DFT results

## tetragonal Ag₂FeSnSe₄ [I4̄]
r²SCAN results
theoretical density: 5.56 g/cm^3
formation energy with respect to competing phases: 8 meV/atom
cohesive energy per atom: 3.30 eV per atom

## ScPt2B [P6222]
r²SCAN results
heat of formation: -1.01 eV per atom

## Cu2CdSnTe4 [I-42m], (110) surface, against: Si
HSE06, as a correction to r²SCAN+rVV10 results
IP (HSE06): 5.48 eV
electron affinity χ calculated with HSE06: 4.79 eV

## hexagonal YMgGe [P6̄2m]
r²SCAN results
largest atomic magnetic moment: 0.27 μB
saturation magnetic polarisation J_s: 0.16 T
magnitude of the spin polarization at the Fermi level: 11 %

## Zn5SeS4 [I-4m2], neutral Zn vacancy
r²SCAN+rVV10 results
M_tot(with vacancy) − M_tot(pristine): 0.00 μB

## cubic CeHf₇O₁₆ [Fm3̄m]
r²SCAN0 results
volume: 10.9 A^3/atom

## orthorhombic LaCrOS₂ [Pnma]
r²SCAN+rVV10 results
volume: 17.5 A^3/atom
lab value: volume 17.41 Å³/atom (diffraction)

## hexagonal NbSi₂, (101̄0) surface plane
r²SCAN results
work function: 3.95 eV
lab value: NbSi2 (P6222): work function 4.2 eV

## monoclinic CuScTe₂ [C2/m], (001) surface plane
r²SCAN+rVV10 results
surface energy γ: 0.32 J/m²

## monoclinic Zn₂₄InGa₂₃O₂₄N₂₄ [Cm]
HSE06 results
theoretical electronic band gap E_g with SOC included: 1.76 eV

## tetragonal CaZn₂Al₂ [I4/mmm], (213) surface plane
r²SCAN+rVV10 results
work function: 3.67 eV

## Ag2SnTe2S [Cc]
HSE06 results
theoretical VBM–CBM gap: 0.59 eV